First-principles data

Compound; Symmetry; Case; Functional; Remark; Result; expt.
Sb1 Te3 Tl3; #160; -; LDA; -; mean electron effective mass 0.19 electron masses; -
Ge1 Se1; -; free-standing 2D crystal; HSEsol; -; electron affinity 3.3 eV; -
rhombohedral LaFeO3; -; non-spin-polarized; WC; doubtful: it includes the strain energy of another functional's geometry; energy relative to the ferromagnetic start 326.3 meV per Fe atom; -
Rh3 W1; #194; -; PET-OMat-S (machine-learned potential); -; volume 14 Å³ per atom; volume = 14.00 Å³/atom (diffraction)
ordered Zr0.5Ti0.5N; #123; under 6 GPa; PBE; -; volume 11 Å³ per atom; -
In4AlP5; R3m; -; PBEsol; -; "lattice constant a 4.098 Å; lattice constant c 50.23 Å; density 4.372 g/cm³; mean distance to the nearest neighbour 2.486 Å; shortest distance from P to its first shell of neighbours 2.359 Å; longest distance from P to its first shell of neighbours 2.558 Å"; -
TiFeO3; R3c; +2.25% biaxial strain in the (0001) plane; PBEsol; doubtful; "density of states within about 0.2 eV of the Fermi level 0.423 states/eV per atom; spin polarisation near the Fermi level -100 %"; -
BaSrNiAsO6; F-43m; +3% uniaxial strain along [001]; PET-MAD-S 1.6 (machine-learned potential); -; volume 12 Å³ per atom; -
Co8 Nb1 Ta1 Ti2; #160; under uniaxial strain of +3% in the [11-20] direction; MACE-MPA-0 (machine-learned potential); -; "energy relative to the unstrained cell 6.905 meV/atom; uniaxial stress, positive in tension 5.841 GPa"; -
wurtzite AlN; #186; -; PBE+D3; -; static dielectric constant 9; static permittivity = 8.5 (hexagonal)
ZnSe; P63mc; on the lattice of ZnS; PBE; -; "shear modulus (Hill average) 22.34 GPa; Young's modulus (Hill average) 62.72 GPa; elastic constant C11 138.4 GPa; elastic constant C12 99.00 GPa; elastic constant C13 83.20 GPa"; "unstrained ZnSe (F-43m): shear modulus = 29 GPa (polycrystal, 298 K); unstrained ZnSe (cubic, F-43m): Young's modulus = 67.2 GPa"
ZrSnS4; -; sheet, -0.5% biaxial strain in its plane; HSE06@PBE; -; electron affinity 6.0 eV; -
C2 Ti1 V1; #123; -; MACE-MPA-0 (machine-learned potential); -; volume 9 Å³ per atom; -
MgZrH6; R-3m; -; r²SCAN; doubtful: the k-mesh, or the interpolation on it, may be too coarse; density of states within about 0.2 eV of the Fermi level 0.029 states/eV per atom; -
Ge1 O4 Zr1; #65; -; MACE-MPA-0 (machine-learned potential); -; formation energy -2.6 eV per atom; -
Co1 Cu1; #187; (10-10) in-plane biaxial strain of +1.5%; MACE-MPA-0 (machine-learned potential); -; "energy relative to the unstrained cell 3.563 meV/atom; mean in-plane stress, positive in tension 3.257 GPa"; -
Cd1 Hg3 S6 Zn2; #156; -; LAK; -; calculated band gap 0.9 eV; -
Sn3SiO8; P2; +3% uniaxial strain along [100], other dimensions held; PBEsol; -; mean electron effective mass 0.19 electron masses; -
Mo2 Re1 S8 W1; #187; under uniaxial strain of +1% in the [11-20] direction; PBE+D3(BJ); -; volume 17 Å³ per atom; -
rhombohedral KNbO3; R3m; -; WC; -; mean electron effective mass 0.56 electron masses; -
C6 Ta5 Zr1; #164; +2% strain along the [11-20] axis, no transverse cell relaxation; r²SCAN; -; calculated band gap 0.0 eV; -
Co6 Ge3 La2; #189; -; PBE; -; formation energy -0.3 eV per atom; -
As2 K1 Mg2 Na1; #99; -; GW (G0W0 from LDA); -; calculated band gap 1.5 eV; -
O3 W1; #221; under uniaxial strain of -1% in the [001] direction; rev-vdW-DF2; -; calculated band gap 0.5 eV; unstrained O3 W1 (P21/c): band gap = 2.6 eV